YNbN2 (P63/mmc), (0001)-plane biaxial strain: +3% by HSE06 => calculated minimum direct band gap 0.831 eV, strain energy 36.07 meV/atom, mean in-plane stress (negative in compression) 15.34 GPa
moganite (silicon(IV) oxide), (100)-plane biaxial strain: -1.5% by PBEsol => calculated minimum direct band gap 5.916 eV; vs measured: unstrained SiO2 (P42/mnm): optical gap 8.75 eV (single crystal, 290 K, optical absorption threshold)